DFT results

In₃TeSeS (space group Cm, #8) / r2SCAN+D3(BJ) / calculated Eg^dir: 0.915 eV
HfTiO₄ (space group P3̄m1, #164) / MACE-MPA-0 (machine-learned potential) / average volume per atom: 27.7 Å³ per atom
Mo₆GaP (space group Pm3̄, #200) / WC / density of electronic states g(E) within roughly 0.2 eV on either side of the Fermi level: 0.439 states/eV per atom
Sr (space group C2/m) / r2SCAN / energy relative to the face-centred cubic (fcc) structure: 2.63 meV atom⁻¹ / Hill-averaged Poisson ratio: 0.290 / polycrystalline P-wave velocity: 2.847 km/s / isotropic aggregate VS: 1.548 km/s / Debye temperature (elastic): 133.6 K [observed: Sr (Fm-3m): transverse speed of sound 1.45 km/s, Debye temperature 147 K (low temperature); Sr (fcc, Fm-3m): Poisson's ratio 0.28 (polycrystal); Sr (α (Cu type, fcc), Fm-3m): longitudinal speed of sound 2780 m/s]
Hg₂Sn₂STe₃ (space group Pmmm, #47) / PBEsol / average volume per atom: 27.1 Å³ per atom
BaPSe3 (space group P21/c), +1.6% uniaxial strain along [001], other dimensions held / PBE / harmonic mean of the directional hole effective masses: 1.175 m_0 / strain energy Es: 0.990 meV atom⁻¹ / σ (uniaxial, tension positive): 0.681 GPa
NaPt₃Al (space group P6/mmm, #191) / PBE / average volume per atom: 17.5 Å³ per atom
GeSi₂N₄ (space group Pm, #6), (001) plane strained biaxially by -0.8% / PBE / average volume per atom: 11.2 Å³ per atom
ScPb₂NbO₆ (space group Amm2, #38), (001) plane strained biaxially by -1% / PBEsol / lowest optical phonon frequency at Γ (imaginary shown as negative): 50.63 1/cm / ⟨ε∞⟩: 6.320 / directionally averaged long-wavelength refractive index: 2.514
GeSn₃O₄, isolated sheet / HSE06@PBE / valence band maximum below the vacuum level: 5.88 eV
SnO, sheet / PBEsol / valence band maximum below the vacuum level: 5.51 eV
HfRuSe4 (space group P4/mmm), on the lattice of HfSnSe4 / PW91 / density of electronic states g(E) within roughly 0.2 eV on either side of the Fermi level: 0.516 states/eV per atom
SrCd₂Sb₂ (space group P3̄m1, #164), (101̄0) plane strained biaxially by +0.75% / PBE / cell parameter along the c axis: 7.954 Å / crystallographic density Dx: 5.817 g/cm³ / mean nearest-neighbour distance: 3.015 Å / shortest Sb–X distance (X in the first shell): 2.916 Å / maximum distance from Sb to its first-shell neighbors: 3.419 Å / out-of-plane strain ε⊥ for the (101̄0) orientation: -0.494 % [observed: unstrained SrCd2Sb2 (P-3m1): a = 4.709, c = 7.822 Å (diffraction)]
GeSi5 (space group C2/m), +2.4% biaxial strain in the (100) plane / PBEsol / average volume per atom: 21.1 Å³ per atom
MnFePtNi (space group Pmmm), -1.5% biaxial strain in the (010) plane / PBEsol (remark: not the ground state) / density of electronic states g(E) within roughly 0.2 eV on either side of the Fermi level: 1.109 states/eV per atom / spin polarisation in the vicinity of the Fermi level: 25.51 % / max. atomic spin moment ms: 2.593 μB / strain energy Es: 5.434 meV atom⁻¹ / ⟨σ∥⟩ (tension positive): -5.071 GPa
ε-InSe / PBE+D3(BJ) / average volume per atom: 29.3 Å³ per atom
ScTaMo₂ (space group P2/m, #10) / PBEsol (remark: doubtful: it includes the strain energy of another functional's geometry) / enthalpy of formation: 0.11 eV per atom
V₂MoRu (space group Fm3̄m, #225), 1.5 GPa / LDA (VWN)+SOC (remark: doubtful) / mean carrier speed at the Fermi energy: 2.892 10⁵ m/s
Ga4PN3 (space group P-43m), on the lattice of Ga4AsN3 / PBEsol / B0: 125 GPa
TiVO₄ (space group Cmmm, #65), (100) plane strained biaxially by -2.4% / PBEsol / density of electronic states g(E) within roughly 0.2 eV on either side of the Fermi level: 0.436 states/eV per atom / spin polarisation in the vicinity of the Fermi level: 91.59 % / max. atomic spin moment ms: 0.897 μB / strain energy Es: 24.00 meV atom⁻¹ / ⟨σ∥⟩ (tension positive): -16.35 GPa
PdNiAuZn (space group P4/nmm, #129) / PBE / average volume per atom: 14.3 Å³ per atom
Al4TeSe2S (space group P3m1), on the lattice of Ga4TeSe2S / PBE0@PBE / calculated Eg^dir: 2.742 eV
WNi (space group P4/mmm, #123) / PBEsol / density of electronic states g(E) within roughly 0.2 eV on either side of the Fermi level: 0.906 states/eV per atom / mean carrier speed at the Fermi energy: 3.986 10⁵ m/s / GH: 116.0 GPa / Hill-averaged Young's modulus: 306.4 GPa / c11: 524.6 GPa / c12: 139.4 GPa
Ga₄Al₃N₇ (space group R3m, #160) / PBEsol / calculated band gap: 2.42 eV